HSE03 gives 4H-SiC (ε_biax = +0.5% in the (10-10) plane) a calculated E_g of 2.9 eV. Experiment gives unstrained SiC (4H polytype, P63mc) a band gap of 3.26 eV.
HISS+SOC predicts that Nb1 O10 P2 Sb1 (No. 99) (ε_biax = -1.6% in the (001) plane) has a calculated E_g of 4.7 eV.
DFT (PBEsol) predicts that In2 Mg1 Se4 (No. 111) has a calculated E_g of 1.1 eV.
r2SCAN0 gives BaCa5Si2O2 (Imm2) a calculated E_g of 1.1 eV.
ωB97X predicts that Al2 C1 O1 (No. 122) has a calculated E_g of 7.7 eV.
DFT (LDA) predicts that Cr1 O6 Sn2 Zn1 (No. 146) has a calculated E_g of 0.0 eV.
hybrid DFT (HSE06) predicts that Nb3 Sc2 Zn1 (No. 123) has a calculated E_g of 0.0 eV.
HSEsol gives Ag2 Au1 Ni1 (No. 160) a calculated E_g of 0.0 eV.
hybrid DFT (HSE06) gives hcp Au (P63/mmc) (+1% uniaxial strain along [11-20]) a calculated E_g of 0.0 eV. When unstrained Au (phase not stated) is measured, the band gap is 0 eV (a metal, no gap).
hybrid DFT (HSE06) predicts that Ba2 Cd1 H6 (No. 225) (constrained to the Ba2MgH6 lattice) has a calculated E_g of 2.6 eV.
SCAN0 gives HT-LiCoO2 (ε_[1-100] = +2.4%, uniaxial) a calculated E_g of 5.7 eV.
DFT (LDA) predicts that SrCa4Mg (P4/mmm) has a calculated E_g of 0.0 eV.